First-principles data

## SnPb2STe2 (No. 156)
LAK results
remark: doubtful: it relaxed to a cell whose proportions differ from the given one's by over 8%
volume per atom: 35.5 Å³/atom

## Ga3Sc2La (No. 123), -1.6% biaxial strain parallel to (001)
GGA-PBEsol results
lowest optical phonon frequency at Γ (imaginary shown as negative): 80.96 cm-1

## two-layer pseudowollastonite (CaSiO3) (C2/c), +2% biaxial strain in the (001) plane
MACE-MPA-0 (machine-learned potential) results
volume per atom: 14.1 Å³/atom
experiment: unstrained CaSiO3 (C2/c): volume = 13.27 Å³/atom (diffraction)

## ω-Nb (No. 191)
EAM (force field) results
lowest optical phonon frequency at Γ (imaginary shown as negative): -189.0 cm-1

## La2InCuSi2 (P-6m2)
HSE results
E_form: -0.62 eV/atom

## TiNb2SiC4 (No. 156), +2.4% axial strain in the [11-20] direction
r²SCAN results
volume per atom: 13.0 Å³/atom

## MnScKCl6 (No. 149)
GGA-PBEsol results
maximum atom-resolved spin moment: 4.431 μB

## Mg6SeTe5 (No. 146), +1% biaxial strain parallel to (10-10)
BEEF-vdW results
strain energy per atom: 1.157 meV/atom
mean in-plane stress (negative in compression): 0.567 GPa